compound, symmetry, case, method, remark, result, experiment
NbMo2, Fmmm, "(100) surface, 4.8 Å film", GGA-PBEsol, -, workfunction 4.00 eV, -
tetragonal BiTaK4Sb2O12, #139, -, SevenNet-l3i5 (machine-learned potential), -, formation energy -1.69 eV/atom, -
hcp Ru, P63/mmc, -, GGA-PBE, -, mean atomic volume 13.8 Å³ per atom, volume = 13.57 Å³/atom (diffraction)
LiCrPBr, P3m1, -, SevenNet-l3i5 (machine-learned potential), without LO-TO splitting, highest Γ-point phonon frequency 366 1/cm, -
cubic Ti3Ta, #225, -, GGA-PBEsol, -, net magnetic moment μ 0.00 μB per atom, -
MoSnW2S6Se2, -, nanosheet, GGA-PBE, -, DOS within ~0.4 eV of EF 0.380 states/eV per atom; ΔE_mix vs. isostructural 2D WMoS3Se and 2D WSnS3Se 121.6 meV per atom, -
ZrHfSi2, -, "(010) slab, ~11 Å thick, indexed on the ordered crystal's axes, outermost Zr replaced by Ti", GGA-PBE, -, average nearest-neighbor distance 2.561 Å; thickness between the outermost atoms 9.467 Å; distance from a substituted site to the nearest host atom in the film 2.516 Å, -
rhombohedral Fe3Mn, #166, -, GGA-PBEsol, doubtful, mean atomic volume 10.0 Å³ per atom, -
GaAl2Sb3, Imm2, "(010) surface, 13.1 Å film", r2SCAN meta-GGA, -, IP 4.92 eV, -
Ag2GeS3, Cmc21, "(100) surface, 5.8 Å film", DFT-LDA, -, calculated min. direct gap 1.468 eV, "bulk Ag2GeS3 (Cmc21): smallest direct gap = 2.13 eV (powder, UV-vis diffuse reflectance)"
β-Si3N4, -, "neutral interstitial Li atom, supercell of 42 atoms, under silicon-rich conditions", SCAN, doubtful: it includes the strain energy of another functional's geometry, formation energy E_f 2.58 eV, -
monoclinic Sn2ZnNa6, #12, "(010) face, 10.9 Å thin film", DFT-LDA, -, DOS within ~0.2 eV of EF 0.179 states/eV per atom, -